According to SevenNet-l3i5 (machine-learned potential), CoMo3 (space group Immm) (+1% uniaxial strain along [001]) has an average volume per atom of 15 Å3/atom.
At the HSE06 level, Sn5Si3 (space group Pm) shows an average volume per atom of 29 Å3/atom.
According to MACE-MPA-0+D3(BJ) (machine-learned potential), As4GaIn5Sb2 (space group C222, No. 21) has an average volume per atom of 30 Å3/atom.
According to r2SCAN-L, L10 PtZn has an average volume per atom of 15 Å3/atom. Experiment gives PtZn (P4/mmm) a volume of 14.40 Å³/atom (diffraction).
At the HSE06+D3(BJ) level, Hf2S3Se3Ti (space group P1, No. 1) (under 4.5 GPa) shows an average volume per atom of 20 Å3/atom.
At the r2SCAN+D3(BJ) level, PtSSe3Ti (space group Pm, No. 6) shows an average volume per atom of 21 Å3/atom.
At the CHGNet 0.3.0 (machine-learned potential) level, InY2Zn (space group Fm-3m, No. 225) shows an average volume per atom of 25 Å3/atom.
According to r2SCAN+rVV10, SnMoS4 (space group Cm) (+1.5% biaxial strain in the (100) plane) has an average volume per atom of 21 Å3/atom.
According to r2SCAN+D3(BJ), Cd2HgS2Te (space group P3m1, No. 156) has an average volume per atom of 28 Å3/atom.
According to r2SCAN, Cd3HgS2Te2 (space group P3m1) (-1% uniaxial strain along [0001]) has an average volume per atom of 30 Å3/atom.
At the r2SCAN level, AgLiTe (space group Pnma) shows an average volume per atom of 24 Å3/atom.
At the PBEsol level, F14NbSr2Ta (space group Pm, No. 6) (-1.5% biaxial strain parallel to (001)) shows an average volume per atom of 13 Å3/atom.